r²SCAN predicts that cubic ordered TiMn4Al0.25Ga0.75 [P-43m] (remark: doubtful: the cells may be in different spin or electronic states, so their differences needn't come from the stated change) has a formation enthalpy of 0.06 eV per atom.
PBEsol predicts that tetragonal Al2S2Se [I41md] has a C33 of 49.54 GPa, a C44 of 21.12 GPa, an ω_max(Γ) of the simulation cell of 500.2 cm^-1, a Voigt-Reuss-Hill Poisson ratio ν_VRH of 0.226, a longitudinal acoustic velocity (polycrystalline average) of 4.490 km/s and a speed of sound (shear waves, polycrystal) of 2.671 km/s.
HSE06 gives the rhombohedral CaLa2ZrO6 (11-20) surface [R-3] (thickness t = 6.0 Å) a theoretical direct band gap of 4.603 eV.
r²SCAN gives the trigonal TiMo3Ga2C2 (11-20) surface [P3m1] (thickness t = 6.1 Å) an E_surf of 2.46 J/m^2.
mBEEF gives Zr6Ni2Si5Ge [P1] (middle pair) (remark: doubtful: it includes the strain energy of another functional's geometry) a pair interaction energy (negative = attractive) of 0.010 eV.
HSEsol+SOC predicts that orthorhombic TiW2MoAl12 [Pmm2] has a density of states N(E) averaged over approximately EF ± 0.4 eV of 0.291 states/eV per atom.
r²SCAN predicts that As at the S position (site 1 of 2) in orthorhombic ordered PbS0.6Se0.4 [Fmmm] (substituted fraction x = 1/9) has a cell parameter a of 6.062 Å, a b-axis length of 6.041 Å, a c-axis lattice parameter of 30.32 Å, a mean dopant–neighbour distance over the 6 closest atoms of 3.005 Å and a relative change in mean atomic volume of -0.246 %.
WC gives monoclinic ordered Mg0.2Cd0.8Se0.2Te0.8 [Cm] a theoretical largest gap near EF of 0.747 eV and a theoretical E_LUMO − E_HOMO of 0.747 eV.
r²SCAN+SOC predicts that the orthorhombic La4GeP2 (010) surface [Cmcm] (thickness t = 13.7 Å) (remark: doubtful: it includes the strain energy of another functional's geometry) has an E_surf of 1.13 J/m^2.
DD-RSH-CAM gives Ag3VSe4 [Pmn21] a theoretical largest gap near EF of 1.287 eV and a theoretical E_LUMO − E_HOMO of 1.287 eV.
LDA predicts that the orthorhombic Zr2Sn (001) surface [Pnma] (thickness t = 9.1 Å) has a WF of 3.16 eV.
MS-B86bl predicts that the neutral Sr self-interstitial in tetragonal SrScSb [P4/nmm] (24-atom supercell) has a density of states N(E) averaged over approximately EF ± 0.4 eV of 0.968 states/eV per atom.
HSE06 gives vanadium at the Zn position in hexagonal zinc sulfide (substituted fraction x = 1/24) (remark: doubtful) a theoretical largest gap near EF of 2.028 eV. As measured, undoped ZnS (2H, P63mc) has a band gap of 3.91 eV (2 K, gap at Gamma).
HSE06 gives a neutral interstitial Cu atom in tetragonal magnesium telluride (MgTe) [P42/mnm] (32-atom supercell) a theoretical largest gap near EF of 2.242 eV and a theoretical E_LUMO − E_HOMO of 0.000 eV. As measured, undoped MgTe (F-43m) has a band gap of 3.67 eV (2 K).
AM05 gives Ag at the Pt position in delafossite PtCoO2 (14.3% Ag doping) a density of states N(E) averaged over approximately EF ± 0.4 eV of 0.331 states/eV per atom.
GAM gives the orthorhombic KGeNO (100) surface [Pca21] (thickness t = 8.6 Å) an IP of 4.47 eV.